Simulation summary

AgFeS$_{2}$ [I$\bar{4}$, no. 82] was studied in AM05 (remark: doubtful: the gap is so narrow that the bands may be crossed or inverted), where its theoretical energy gap equals 0.13 eV. As measured, AgFeS2 (I-42d) has a band gap of 0.88 eV (nanostructure, optical measurements on nanowire ensembles). Within DFT (r2SCAN), Ba$_{3}$SrZn$_{4}$O$_{8}$ [Pm, no. 6] is found to have a one-third of the trace of the high-frequency dielectric tensor of 4.069 and a n$_{avg}$ (long-wavelength limit, mean over directions) of 2.017. Be2Zn3CdSe3STe2 [P1] was studied in DFT (r2SCAN), where its average electron effective mass equals 0.17 m_e. Within DFT (r2SCAN), Ca$_{2}$PdPtGa$_{4}$Sn$_{2}$ [Amm2, no. 38] (remark: doubtful: the k-mesh, or the interpolation on it, may be too coarse) is found to have a lattice parameter a of 5.983 Å and a lattice parameter b of 6.004 Å. Within DFT-LDA, AgCu$_{5}$ [P4/mmm, no. 123] (uniaxially strained by -1.5% along [110]) is found to have a DOS near E$_{F}$ (about ±0.2 eV) of 0.282 states/eV per atom. Within DD-r2SCANH, monoclinic CaMnCl6 [C2] is found to have a theoretical energy gap of 2.76 eV. Within r2SCAN+D3(BJ), laitakarite (Bi$_{4}$Se$_{3}$) [R$\bar{3}$m, no. 166] (biaxial ε$_{∥}$ = +2%, (0001) plane) is found to have a volume of 31.0 A^3/atom. Experimentally, unstrained Bi4Se3 (R-3m) has a volume of 30.08 Å³/atom (diffraction). SrZrP$_{2}$O$_{8}$ [C2/m, no. 12] was studied in r2SCAN+D3(BJ) (remark: without LO-TO splitting), where its highest phonon wavenumber at q = 0 (without LO–TO splitting) equals 1209 cm^-1. Ga5PBi2Sb2 [R3m] was studied in DFT-LDA, where its ΔH$_{f}$ equals -0.08 eV per atom. Within optB88-vdW, CaZn$_{2}$P$_{2}$ [P$\bar{3}$m1, no. 164] (uniaxially strained by +1.5% along [11$\bar{2}$0]) is found to have a volume of 19.7 A^3/atom. In the lab, unstrained CaZn2P2 (P-3m1) shows a volume of 19.31 Å³/atom (diffraction). Within DFT (r2SCAN), In$_{5}$AlN$_{6}$ [P3m1, no. 156] is found to have a ΔH$_{f}$ of -0.28 eV per atom. Ni$_{3}$PtAl$_{8}$ [Pm$\bar{3}$m, no. 221] was studied in DFT (r2SCAN), where its DOS near E$_{F}$ (about ±0.4 eV) equals 0.412 states/eV per atom and its energy relative to the composition-weighted average of PtAl$_{2}$ and NiAl$_{2}$ in their Fm$\bar{3}$m forms equals 3.854 meV per atom. Within DFT (PBEsol), GaGe [Cmc2$_{1}$, no. 36] is found to have a ΔH$_{f}$ of 0.06 eV per atom. AlSe [Fm$\bar{3}$m, no. 225] (in the unit cell of InSe) was studied in hybrid DFT (HSE06), where its DOS near E$_{F}$ (about ±0.2 eV) equals 0.494 states/eV per atom and its average Fermi velocity equals 7.949 10⁵ m/s. Mg$_{3}$ZnNi$_{2}$In$_{3}$ [P$\bar{6}$2m, no. 189] was studied in DFT (r2SCAN), where its volume equals 17.4 A^3/atom. Within DFT (PBEsol), TaAgAl [P4/nmm] is found to have a DOS near E$_{F}$ (about ±0.2 eV) of 0.477 states/eV per atom, a Hill-averaged shear modulus G$_{H}$ of 51.35 GPa, an aggregate Young's modulus Y (VRH) of 136.7 GPa, a c$_{11}$ of 176.9 GPa, a c$_{12}$ of 130.1 GPa and a c$_{13}$ of 101.7 GPa.